θ-Al2Cu, Pt_Cu center, doped with 12.5% platinum
functional: r2SCAN meta-GGA
unit-cell parameter a: 6.015 Å
c-axis lattice parameter: 4.845 Å
mean distance between the dopant and its 10 nearest neighbours: 2.570 Å
per-atom volume change ΔV/V_0: 1.597 %

ZnS (Cmc21), under -1% of biaxial strain in the (10-10) plane
functional: DFT (PBE)
unit-cell parameter a: 3.808 Å
b-axis length: 6.716 Å
c-axis lattice parameter: 6.244 Å

AuCuAl2 (P21/m)
functional: DFT (PBEsol)
unit-cell parameter a: 6.202 Å
b-axis length: 3.145 Å
c-axis lattice parameter: 6.316 Å
mass per unit volume: 8.500 g/cm3
mean distance to the closest neighbouring atom: 2.501 Å
lattice angle β of the conventional cell: 94.20 °

HfZrTiN3 (C2), C_N center (site 2 of 3), 1/15 substitution
functional: DFT (PBE)
unit-cell parameter a: 5.504 Å
b-axis length: 9.510 Å
c-axis lattice parameter: 3.174 Å
mean distance between the dopant and its 6 nearest neighbours: 2.220 Å
per-atom volume change ΔV/V_0: 0.467 %

open-framework silicon (Si24) (Cmcm), Sb_Si center (site 1 of 3), 1/36 substitution
functional: DFT (PBE)
unit-cell parameter a: 3.916 Å
b-axis length: 10.76 Å
c-axis lattice parameter: 12.70 Å
mean distance between the dopant and its 4 nearest neighbours: 2.599 Å
per-atom volume change ΔV/V_0: 1.435 %

Cu4SbAs (P4mm)
functional: DFT (PBEsol)
unit-cell parameter a: 3.867 Å
c-axis lattice parameter: 5.946 Å

BiSb3Te6, sheet
functional: DFT (PBE)
unit-cell parameter a: 4.338 Å
b-axis length: 7.520 Å
distance between the outermost atomic planes: 7.479 Å

orthorhombic BTO
functional: DFT (PBE)
unit-cell parameter a: 3.982 Å
b-axis length: 5.808 Å
c-axis lattice parameter: 5.860 Å
experimental value: a = 3.984, b = 5.674, c = 5.692 Å (diffraction, on the paper's own axes)

HfSSe, nanosheet, +2.4% in-plane biaxial strain
functional: DFT (PBEsol)
unit-cell parameter a: 3.754 Å
distance between the outermost atomic planes: 2.913 Å

NbCo2Ni (P4/mmm), Zr_Nb center, doped with 25% zirconium
functional: DFT (PBEsol)
unit-cell parameter a: 3.654 Å
c-axis lattice parameter: 3.545 Å
mean distance between the dopant and its 12 nearest neighbours: 2.589 Å
per-atom volume change ΔV/V_0: 1.683 %

gamma-zirconium monohydride (P42/mmc)
functional: DFT (PBE)
unit-cell parameter a: 3.229 Å
c-axis lattice parameter: 5.024 Å
mass per unit volume: 5.848 g/cm3
mean distance to the closest neighbouring atom: 2.046 Å
shortest interatomic distance: 2.046 Å
experimental value: a = 3.243, c = 4.948 Å (diffraction)

MgCd3, (111)-oriented slab, ≈10-Å-thick layer
functional: DFT (PBE)
unit-cell parameter a: 6.301 Å
mean distance to the closest neighbouring atom: 3.143 Å
distance between the outermost atomic planes: 8.053 Å

boron nitride (P-6m2)
functional: rVV10
unit-cell parameter a: 2.516 Å
mass per unit volume: 2.285 g/cm3
mean distance to the closest neighbouring atom: 1.453 Å
average spacing between neighboring layers: 3.289 Å
experimental value: a = 2.504, c = 6.674 Å (α-BN, graphite type); BN (zincblende, F-43m): density = 3.49 g/cm³ (ceramic, sintered compact)

MgZn2O3 (P3m1)
functional: DFT-LDA
unit-cell parameter a: 3.194 Å
c-axis lattice parameter: 7.774 Å

NbW2Mo2 (I4mm), Pb_Mo center (next to 4 Nb and 4 W), doped with 25% lead
functional: DFT (PBE)
unit-cell parameter a: 3.213 Å
c-axis lattice parameter: 16.61 Å
mean distance between the dopant and its 8 nearest neighbours: 2.905 Å
per-atom volume change ΔV/V_0: 4.878 %

MgZnO2 (P3m1)
functional: DFT (PBEsol)
unit-cell parameter a: 3.264 Å
c-axis lattice parameter: 10.29 Å